1. Mn3Al (space group Fm-3m), (110) surface, 4.0 Å film: PBE (remark: not the ground state; doubtful: the cells may be in different spin or electronic states, so their differences needn't come from the stated change) total magnetic moment per atom 0.74 μB per atom
2. L10 PtFe (space group P4/mmm): PBEsol total magnetic moment per atom 1.60 μB per atom; vs measured: net moment = 1.7 μB/atom
3. ZrCoH3 (space group Cmcm), (100) surface, 5.3 Å film: PBEsol total magnetic moment per atom 0.11 μB per atom
4. alpha-CuV2O6 (space group P-1), (100) surface, 10.0 Å film: vdW-DF-C09 (remark: doubtful) total magnetic moment per atom 0.04 μB per atom
5. intermetallic CoPd (112̄0) (space group R3̄m), film 6.7 angstroms in thickness: LDA total magnetic moment per atom 1.09 μB per atom
6. FeCoPt (space group P3m1): PBEsol total magnetic moment per atom 1.54 μB per atom
7. TiTaO₄ (titanium tantalum oxide) (space group P2₁/c): PBE total magnetic moment per atom 0.16 μB per atom
8. Ru₄Co₂CuNiAl₄ (space group C2/m): LAK total magnetic moment per atom 0.36 μB per atom